First-principles data

Formula  Symmetry  Theory  Result  measured
alpha-MnO4S  -  LAK  spin moment of Mn 4.24 μB  ordered moment 4.8 μB (for Mn, 4.2 K, neutron powder diffraction)
NaFeO2  Pna21  revTPSS  volume 14 Å³/atom  volume 13.60 Å³/atom (diffraction)
La2O2Te  I4/mmm  BEEF-vdW  calculated least direct gap 2.13 eV  -
cubic CTi  -  r²SCAN+D3  volume 10 Å³/atom  volume 10.13 Å³/atom (diffraction)